In experiments on bulk As2Te3 (amorphous), the optical gap is 0.83 eV (300 K, liquid quenched). At the LDA level, a sheet of rhombohedral As2Te3 (3-layer slab) shows a calculated E_g of 0.25 eV.
According to HSE, Ba3Au4 (space group Immm) has a D(E) averaged from about 0.2 eV below to about 0.2 eV above E_F of 0.517 states/eV per atom.
At the r²SCAN level, the (100) surface of HfPd4In3 (space group I4/mmm) (9.3 Å film) shows a work function φ of 4.52 eV.
According to HSEsol, the RbNbS3 (010) surface (space group Cmc21) (6.1 Å thin film) has a calculated direct band gap of 0.854 eV.
At the vdW-DF-cx level, MgZnGa2Al2O8 (space group Imm2) shows a ΔH_mix relative to ZnGaAlO4 (Imma) and MgGaAlO4 (Imma) of -1.350 meV atom⁻¹.
In the lab, bulk SrTe (Fm-3m) shows a smallest direct gap of 3.6 eV (optical spectroscopy). According to HISS+SOC, the SrTe (10-10) surface (space group P63/mmc) (4.0 Å thin film) has a calculated E_g of 2.60 eV.
At the optB88-vdW level, a sheet of Pd5SnTe2 (space group I4/mmm) (1 layer thick) (remark: doubtful: it includes the strain energy of another functional's geometry) shows an E_f of -0.19 eV/atom.
At the LDA level, a zinc dopant on a silver site (next to 5 Ag and 7 Au) in Au7Ag5 (space group C2/m) (substitution level 1/15) (remark: doubtful: it includes the strain energy of another functional's geometry) shows a substitution energy of -0.39 eV.
At the r2SCAN+D3(BJ) level, a sheet of SbP (space group P-1) (4 layers) shows a D(E) averaged from about 0.2 eV below to about 0.2 eV above E_F of 0.148 states/eV per atom.
At the mBEEF level, SrSn4 (space group C2/c) shows a D(E) averaged from about 0.4 eV below to about 0.4 eV above E_F of 0.465 states/eV per atom.
Experiment gives PdF4 (Fdd2) a = 9.37 Å (296 K, X-ray powder diffraction, on the paper's own axes). According to GGA-PBEsol, PdF4 (space group Fdd2) has a unit-cell parameter a of 9.211 Å, a length of lattice vector b of 9.313 Å, a unit cell dimension c of 5.949 Å, a ρ of 4.749 g/cm^3, a nearest-neighbor distance averaged over all atoms of 1.886 Å and a shortest interatomic distance of 1.844 Å.
According to GGA-PBEsol, Zr6IrCu5 (space group Cmmm) has an E_f of -0.27 eV/atom.
According to rVV10, an indium dopant on a tin site in UPt2Sn (space group P63/mmc) (substitution level 1/8) has a D(E) averaged from about 0.4 eV below to about 0.4 eV above E_F of 1.315 states/eV per atom, a spin polarization around the Fermi energy of 44.86 %, a total magnetic moment per cell of 16.76 Bohr magnetons and a largest local magnetic moment (spin contribution) of 1.829 Bohr magnetons.
At the r²SCAN level, an iridium dopant on a platinum site (next to 6 Pd and 6 Pt) in YPt2Pd3 (space group C2/m) (substitution level 1/12) shows a D(E) averaged from about 0.4 eV below to about 0.4 eV above E_F of 0.760 states/eV per atom.
According to v2-sregTM, the Mg6Y2Zr (11-20) surface (space group P6/mmm) (8.9 Å thin film) has a calculated E_g of 0.00 eV.
According to GGA-PBEsol, TiCo4Cu (space group F-43m) has a D(E) averaged from about 0.4 eV below to about 0.4 eV above E_F of 1.222 states/eV per atom, a spin polarization around the Fermi energy of -51.87 % and a largest local magnetic moment (spin contribution) of 1.132 Bohr magnetons.
At the r²SCAN level, a (110) film of Ni2AgSi (thickness: approx. 8 Å, indexing: ordered cell, substitution: Zn for outermost Ag) shows a D(E) averaged from about 0.2 eV below to about 0.2 eV above E_F of 0.462 states/eV per atom.
At the HSE level, the In5GaAs2Sb4 (100) surface (space group C2) (20.1 Å thin film) shows a valence band maximum below the vacuum level of 4.85 eV.
According to HSE, a neutral palladium antisite on the molybdenum site in MoPd4 (space group I4/m) (30-atom cell, Pd-rich growth conditions) (remark: doubtful: it includes the strain energy of another functional's geometry) has a defect formation enthalpy ΔH_f of -0.46 eV.
According to HSE, the NiAgIn2 (100) surface (space group Imm2) (8.8 Å thin film) (remark: doubtful: it includes the strain energy of another functional's geometry) has a surface energy per unit area of 0.90 J m⁻².
At the HSEsol level, a (001) film of Ta2W (thickness ≈ 10 Å, Nb substituted for the outermost Ta) shows a calculated E_g of 0.00 eV.
At the LDA level, a neutral calcium monovacancy in Ca6Mg2N (space group Fm-3m) (36-atom supercell, referenced to the pure elements) (remark: doubtful: it includes the strain energy of another functional's geometry) shows a defect formation enthalpy ΔH_f of 1.46 eV.
At the HSEsol level, a (001) film of Ir2RhAl8 (approximately 11 Å thick, indexed in the unit cell of the ordered structure) shows a work function φ of 4.76 eV.
According to MACE-MPA-0 (machine-learned potential), a nitrogen dopant on a carbon site (next to 6 Zr) in ZrTaCSn (space group P-3m1) (substitution level 1/8) has a substitution energy of -1.40 eV.
At the MS-PBEl level, the LaYAgAl (110) surface (space group F-43m) (5.2 Å thin film) shows a calculated E_g of 0.00 eV.
At the TM level, a titanium dopant on a molybdenum site in A15 Mo3Ir (substitution level 1/24) (remark: doubtful: it includes the strain energy of another functional's geometry) shows a substitution energy of -1.04 eV.
At the r²SCAN level, the Fe3CoNi6 (010) surface (space group P21/m) (6.0 Å thin film) shows a calculated E_g of 0.00 eV.
At the OFR2 level, the (110) surface of Mg5Rh4Pt (space group P4/mmm) (8.7 Å film) shows a D(E) averaged from about 0.2 eV below to about 0.2 eV above E_F of 0.683 states/eV per atom.
At the HISS level, the HgZn4SeTe4 (010) surface (space group Cm) (8.6 Å thin film) shows a calculated E_g of 2.65 eV.
At the r²SCAN level, a hafnium dopant on a zirconium site (site 1 of 2) in Ti2Zr2MoC5 (space group R3m) (substitution level 1/8) shows a D(E) averaged from about 0.4 eV below to about 0.4 eV above E_F of 0.241 states/eV per atom.
According to rev-vdW-DF2, a sheet of 3R-WS2 (space group R3m) (2 layers) (remark: doubtful) has a conduction band minimum below the vacuum level of 4.15 eV.
According to r2SCAN+SOC, a neutral Ag vacancy in Ti2AgAl3 (space group R-3m) (24-atom cell) (remark: doubtful) has a total magnetic moment per cell of 8.145 Bohr magnetons and a largest local magnetic moment (spin contribution) of 0.929 Bohr magnetons.